First-principles data

compound	space group	system	experiment	method	remark	result
SrCaIrPtSn4	Amm2	(001) in-plane biaxial strain of +1%	-	HSE06 hybrid DFT	-	density of states within about 0.2 eV of the Fermi energy 0.311 states/eV per atom; energy relative to the unstrained structure 2.830 meV atom⁻¹; mean in-plane stress σ∥ (positive = tensile) 1.837 GPa
BaMoS4	I41/a	+1.6% biaxial strain in the (001) plane	-	PET-OMat-S (machine-learned potential)	-	atomic volume 29.5 A^3/atom
yttrium palladium selenide (YPd5Se)	P4/mmm	+1.5% strain applied along the [001] axis	-	v2-sregTM	-	calculated E_gap 0.00 eV
TaMnPd6 intermetallic	P-6m2	-	-	DFT (PBEsol)	-	density of states within about 0.2 eV of the Fermi energy 0.274 states/eV per atom; spin polarisation of the electronic states near the Fermi level 28.68 %; largest local magnetic moment (spin contribution) 3.956 Bohr magnetons
strontium iridium indium oxide (Sr2IrInO6)	C2/m	(001) in-plane biaxial strain of -0.75%	-	r2SCAN meta-GGA	-	net magnetic moment μ 0.20 Bohr magnetons per atom
Li2ZnBr2I2	P1	-	-	PET-MAD-S 1.6 (machine-learned potential)	-	Voigt–Reuss–Hill shear modulus 6.64 GPa; polycrystalline Young's modulus (Hill) 17.26 GPa; polycrystalline Poisson's ratio ν (Hill average) 0.298; aggregate compressional wave velocity VP 2.473 km/s; vt (polycrystal) 1.325 km/s; elastic-constant Debye temperature TD 140.4 K
Sr2Ag2PSb	P-6m2	at 2 GPa	-	HSE12	-	calculated smallest valence-to-conduction band gap at the same k-point 0.587 eV
KLa2MnO5	Immm	spins up-up-down	-	r2SCAN meta-GGA	-	density of states within about 0.4 eV of the Fermi energy 0.182 states/eV per atom; spin polarisation of the electronic states near the Fermi level 39.90 %; largest local magnetic moment (spin contribution) 3.377 Bohr magnetons; relative total energy (ferromagnetic start = 0) 74.24 meV per Mn atom
MoPt3	Pm-3m	-0.75% biaxial strain in the (001) plane	-	AM05	-	net magnetic moment μ 0.29 Bohr magnetons per atom
MoB	I41/amd	+2% uniaxial strain along [001]	unstrained MoB (I41/amd): volume = 10.23 Å³/atom (diffraction)	DFT (PBEsol)	-	atomic volume 10.3 A^3/atom
CaSnS2	Imma	-	-	PET-OMat-S+D3(BJ) (machine-learned potential)	-	E_f -1.42 eV per atom
SnSi4C3Ge2	Imm2	(100) in-plane biaxial strain of -0.5%	-	rev-vdW-DF2	-	atomic volume 16.0 A^3/atom
TiFe2Al intermetallic	P4/mmm	(100) in-plane biaxial strain of -0.75%	-	vdW-DF2	-	lowest ω_opt(Γ) (< 0 if imaginary) 181.6 cm^-1
NbPd2 intermetallic	Immm	(001) in-plane biaxial strain of -1.2%	-	HSE06 hybrid DFT	-	density of states within about 0.2 eV of the Fermi energy 0.477 states/eV per atom; mean magnitude of the group velocity on the Fermi surface 6.926 10⁵ m/s; energy relative to the unstrained structure 5.238 meV atom⁻¹; mean in-plane stress σ∥ (positive = tensile) -4.592 GPa
CsRb3P2Br10	Pmm2	under 0.5 GPa pressure	-	HSE06 hybrid DFT	-	atomic volume 36.2 A^3/atom
Ga3AlTeSe3	P3m1	at 2 GPa	-	HSE06+D3	-	atomic volume 24.7 A^3/atom
C4H20B4Cl2N2O6	P-1	+1.6% strain applied along the [010] axis	-	DD-RSH-CAM	-	calculated smallest valence-to-conduction band gap at the same k-point 8.344 eV
Fe3Co3Pt2 intermetallic	Fmmm	-	-	DFT (PBEsol)	-	atomic volume 12.0 A^3/atom
Ca2Au4AgSn3 intermetallic	P-4m2	-	-	PBEsol+SOC	-	density of states within about 0.2 eV of the Fermi energy 0.443 states/eV per atom
PdIr3GeSi3	R3	-	-	r2SCAN meta-GGA	-	density of states within about 0.2 eV of the Fermi energy 0.300 states/eV per atom
Hf5Mo2 intermetallic	I4/mmm	-	-	DFT (PBEsol)	-	lowest ω_opt(Γ) (< 0 if imaginary) 48.15 cm^-1
mercury tin zinc telluride (HgSnZn2Te4)	C2/m	-	-	PET-OMAD-S (machine-learned potential)	-	E_f -0.18 eV per atom
barium calcium telluride (Ba3CaTe4)	P4/mmm	-	-	DFT-LDA	-	lowest ω_opt(Γ) (< 0 if imaginary) 29.25 cm^-1
Cs2NaMnClF5	I4mm	-	-	HSE06 hybrid DFT	-	density 3.909 g/cc; mean nearest-neighbor separation 2.276 Å; a-axis lattice constant 6.491 Å; lattice constant c 9.563 Å; average of the 5 shortest interatomic distances from the Mn site 1.922 Å
niobium molybdenum arsenide (Nb3MoAs6)	Cm	under 12 GPa pressure	-	TASK	-	density of states within about 0.2 eV of the Fermi energy 0.283 states/eV per atom
Be2Pb5S5Se2	Cm	-	-	SevenNet-l3i5 (machine-learned potential)	-	E_f -0.56 eV per atom
lithium lutetium scandium telluride (Li4LuSc3Te8)	C2/m	-	-	HISS+SOC	-	calculated E_gap 1.24 eV
Sc6P2SbAs3	Cm	-	-	PET-OMat-S (machine-learned potential)	without LO-TO splitting	highest phonon wavenumber at q = 0 (without LO–TO splitting) 305 cm^-1
C8H6Te2	P2_1/c	-	-	DD-r2SCANH	-	calculated E_gap 3.74 eV
Rh4Sb4SeS3	R3	(0001) in-plane biaxial strain of -1.5%	-	SCAN0	-	calculated smallest valence-to-conduction band gap at the same k-point 2.738 eV
Ta2GaC MAX phase	-	(0001) in-plane biaxial strain of +1%	-	BLYP	-	density of states within about 0.2 eV of the Fermi energy 0.454 states/eV per atom; energy relative to the unstrained structure 2.404 meV atom⁻¹; mean in-plane stress σ∥ (positive = tensile) 2.638 GPa
NbMo6 intermetallic	Fmmm	-	-	DFT (PBEsol)	without LO-TO splitting	highest phonon wavenumber at q = 0 (without LO–TO splitting) 262 cm^-1